Formula; Space group; System; Method; Remark; Theoretical electronic band gap [eV]; measured
Cu2ZnSnSeTe3; Cm; +3% biaxial strain in the (001) plane; r2SCAN meta-GGA; -; 0.00; -
CaCu2P2; P-3m1; -; DFT (PBEsol); -; 0.00; -
Mg4Zn2In; R-3m; keeping the Mg4Au2In lattice; HSE06 hybrid DFT; -; 0.00; -
Ag2B; P-3m1; -; DFT (PBEsol); -; 0.00; -
YGa4N5; I4/m; -; DFT (PBEsol); -; 1.21; -
NbWV2Si4; Pmm2; -; HISS; -; 0.00; -
YTi5Al4; P4/mmm; on the lattice of YSc5Al4; DFT (PBEsol); -; 0.00; -
C15 NbCr2; Fd-3m; uniaxial strain ε = +0.8% along [001]; HISS+SOC; -; 0.00; -
Mg4ZnO5; I4/m; -; DFT-LDA; -; 3.32; -
Cd2Hg4Se3S3; P1; -; DFT-LDA; -; 0.00; -
W4NiGaC2; P-6m2; keeping the V4NiGaC2 lattice; vdW-DF-cx; -; 0.00; -
4H-SnS2; -; -; SCAN; -; 1.71; band gap = 2.22 eV (4-layer polytype, optical absorption)
fergusonite LuNbO4; C2/c; -; TASK; -; 4.59; -
half-Heusler ScPtSb; -; -; HSE06 hybrid DFT; -; 0.96; -
HfAuNiCu; Pmmm; -; r2SCAN+rVV10; -; 0.00; -
Ag3AsSe4; P-43m; (111) biaxial strain, ε = -2.4%; HISS; doubtful; 0.76; -
Si7C; Amm2; (010) biaxial strain, ε = -2%; r2SCAN meta-GGA; -; 0.00; -
CoMn8; I4/mmm; keeping the CoNi8 lattice; DFT (PBEsol); -; 0.00; -
KAuF6; R-3m; -; r2SCAN meta-GGA; -; 2.71; -
CsMgAgSe2; Cmme; keeping the CsMgAgS2 lattice; HSEsol; -; 2.90; -
In4SSe; C2/m; (001) biaxial strain, ε = +2%; r2SCAN meta-GGA; -; 0.00; -
HfSi2GeO8; Immm; -; DSH; -; 5.89; -
La3AuGa2; P4/mmm; -2.25% (001) biaxial strain, out-of-plane dimension fixed; DFT-LDA; -; 0.00; -
K2YTlI6; R3; -; MVS; -; 3.49; -
Ba2AuO2Cl; R-3m; -; MN15-L; -; 2.63; -
Zn2Ge2P3Sb; C2; uniaxial ε_[010] = -3.6%, ε⊥ = 0; HSE06 hybrid DFT; -; 1.37; -
BeCN2; I-4m2; -; mTASK; -; 5.11; -
In5Ga2AsSb6; R3m; -; SOGGA; -; 0.00; -
Mg3SSe2; Immm; (001) biaxial strain, ε = -1%; r2SCAN+rVV10; -; 2.55; -
Mg2CdZnSe3S; Cm; -; HSE06 hybrid DFT; -; 2.76; -
trigonal AgC2N3; P3121; uniaxial ε_[1-100] = +3%, ε⊥ = 0; LC-ωPBE+SOC; -; 9.59; -
Ba2Ca2Au4As3P; Cm; pressure: 1 GPa; DFT-LDA; -; 0.00; -